Simulation summary

In8Te2Se3S3 in Pm, +0.5% biaxial strain in the (001) plane / PBE+D3(BJ) / calculated band gap 0.36 eV
TaZrSi2 in R-3m, #166, (0001)-plane biaxial strain: -1% / PBEsol / strain perpendicular to the (0001) plane 1.488 %
HfZrGe2O8 in I-4m2, -1.5% biaxial strain in the (001) plane / PBEsol / cell parameter a 6.577 Å / lattice constant c 6.317 Å / D_calc 6.599 g/cm^3 / nearest-neighbor distance averaged over all atoms 1.801 Å / min. Ge–1NN distance 1.744 Å / maximum distance from Ge to its first-shell neighbors 1.745 Å
rock-salt LaSb in Fm-3m / PBEsol / cell parameter a 6.449 Å / D_calc 6.457 g/cm^3 / nearest-neighbor distance averaged over all atoms 3.224 Å [lab value: a = 6.48 Å (NaCl type (B1))]
ZrTi2PtSi4 in Pm, #6 / revPBE / heat of formation -0.60 eV/atom
marcasite RuP2 / RPBE / V/N 14.9 A^3/atom [lab value: volume 14.42 Å³/atom (diffraction)]
Ba3SrNb2O9 in P-3m1, #164, [0001] axis strained by +2%, remaining dimensions unchanged / PET-MAD-S 1.6 (machine-learned potential) / strain energy 1.756 meV per atom / uniaxial stress (+ tensile, − compressive) 1.787 GPa
Al4N3P in P-6m2 / PET-OMat-S+D3(BJ) (machine-learned potential) / V/N 17.4 A^3/atom
TaSn4S10 in P-3m1, #164, +1.6% [1-100] uniaxial strain / rVV10 / cell parameter a 3.715 Å / lattice constant c 29.19 Å / D_calc 4.693 g/cm^3 / nearest-neighbor distance averaged over all atoms 2.594 Å / min. S–1NN distance 2.552 Å / maximum distance from S to its first-shell neighbors 2.628 Å
SrPbHf2O6 in Pmm2, #25, (001)-plane biaxial strain: +1.5% / PBE / half-trace of the in-plane stress tensor (compression negative) 4.289 GPa
Si3Ge5 in Pmm2, -1.5% biaxial strain in the (100) plane / Tersoff (force field) / softest optical mode frequency at q = 0 (negative if unstable) 115.5 cm⁻¹
LuFeCrO4 in R3m / CHGNet 0.3.0 (machine-learned potential) / bulk modulus K 126 GPa